Ga2AlP3 (space group I-4m2, no. 119) was studied in rSCAN, where its calculated smallest valence-to-conduction band gap at the same k-point equals 2.098 eV.
Within DD-RSH-CAM, LiNO2 (space group Imm2, no. 44) is found to have a calculated smallest valence-to-conduction band gap at the same k-point of 6.905 eV.
Within evGW0@r2SCAN, MoSTe (space group R3m) is found to have a calculated smallest valence-to-conduction band gap at the same k-point of 1.866 eV.
Within HSE, ordered Cs0.5Rb1.5S (space group P-4m2, no. 115) (in the CsRb3Se2 lattice) is found to have a calculated smallest valence-to-conduction band gap at the same k-point of 2.645 eV.
2H-SiC (shear strain of +2.25% between the [11-20] and [1-100] directions) was studied in DD-RSH-CAM, where its calculated smallest valence-to-conduction band gap at the same k-point equals 5.292 eV. Experimentally, unstrained SiC (3C, F-43m) has a smallest direct gap of 6.0 eV (298 K).
Within DD-r2SCANH, Cd2Zn3S2Te3 (space group R3m, no. 160) (pressurized to 1 GPa) is found to have a calculated smallest valence-to-conduction band gap at the same k-point of 1.240 eV.
Within MS2, clinobisvanite (VBiO4) is found to have a calculated smallest valence-to-conduction band gap at the same k-point of 2.483 eV.
Within OFR2, HfSi3C4 (space group R3m) is found to have a calculated smallest valence-to-conduction band gap at the same k-point of 1.479 eV.
Within LDA, AgAlS2 (space group P6_3/mmc, no. 194) is found to have a calculated smallest valence-to-conduction band gap at the same k-point of 1.665 eV. In experiments on AgAlS2 (chalcopyrite, I-42d), the band gap is 3.13 eV.
Ba3As2P4N8O6 (space group P-1, no. 2) (uniaxially strained by -1.2% along [001]) was studied in HSE, where its calculated smallest valence-to-conduction band gap at the same k-point equals 5.380 eV, its E(ε) − E(0) equals 0.969 meV atom⁻¹ and its uniaxial stress (tension positive) equals -1.874 GPa.
K2PbZrTe4 (space group P2/m, no. 10) was studied in HSE, where its calculated smallest valence-to-conduction band gap at the same k-point equals 0.889 eV and its orientationally averaged effective hole mass (harmonic average) equals 0.348 m₀.
Within DD-PBE0, ZnAl4P4S (space group R3m, no. 160) (in the ZnGa4P4S lattice) is found to have a calculated smallest valence-to-conduction band gap at the same k-point of 3.177 eV.
Zn3PI3 (space group Pm, no. 6) (uniaxially strained by -2.4% along [100]) was studied in r²SCAN, where its calculated smallest valence-to-conduction band gap at the same k-point equals 2.519 eV.
SrSn2S3 (space group I4/mmm, no. 139) (in the CaSn2S3 lattice) was studied in HSE (remark: doubtful), where its calculated smallest valence-to-conduction band gap at the same k-point equals 0.248 eV.
SiO2 (space group Ibam) (-3.6% biaxial strain in the (010) plane, other dimensions held) was studied in HSE, where its calculated smallest valence-to-conduction band gap at the same k-point equals 7.873 eV. As measured, unstrained SiO2 (P42/mnm) has an optical gap of 8.75 eV (single crystal, 290 K, optical absorption threshold).
Within HSE, LuInW2O8 (space group P-3m1) is found to have a calculated smallest valence-to-conduction band gap at the same k-point of 5.354 eV.
Al3PAs2 (space group P3m1, no. 156) (uniaxially strained by +2% along [1-100]) was studied in GGA-PBEsol, where its calculated smallest valence-to-conduction band gap at the same k-point equals 1.917 eV.
Within WC, GaAl2PAs2 (space group P3m1, no. 156) (pressurized to 2 GPa) is found to have a calculated smallest valence-to-conduction band gap at the same k-point of 1.432 eV.
Within r²SCAN, Ba2BiTaO6 (space group C2/m, no. 12) is found to have a calculated smallest valence-to-conduction band gap at the same k-point of 2.894 eV. Experiment gives Ba2BiTaO6 (R-3) a band gap of 3.2 eV (film, 40 nm, optical absorption).
CuC2N3 (space group Cmcm, no. 63) ((001) in-plane biaxial strain of -2%) was studied in B3LYP, where its calculated smallest valence-to-conduction band gap at the same k-point equals 4.342 eV.
Y2In2GaN5 (space group R-3m, no. 166) was studied in DD-PBE0+SOC, where its calculated smallest valence-to-conduction band gap at the same k-point equals 2.119 eV.
Within HSE, CsAgBr2 (space group R-3m, no. 166) is found to have a calculated smallest valence-to-conduction band gap at the same k-point of 3.689 eV.
Within mBJ, Al6WO12 (space group R-3, no. 148) (pressurized to 6 GPa) is found to have a calculated smallest valence-to-conduction band gap at the same k-point of 4.227 eV.
ZnCN2 (space group R-3m, no. 166) ((11-20) in-plane biaxial strain of -0.8%) was studied in mBEEF, where its calculated smallest valence-to-conduction band gap at the same k-point equals 3.924 eV.